compound  functional  volume [Å³/atom]  experimental value
B2 CoGa  revPBE  12  volume = 11.98 Å³/atom (diffraction)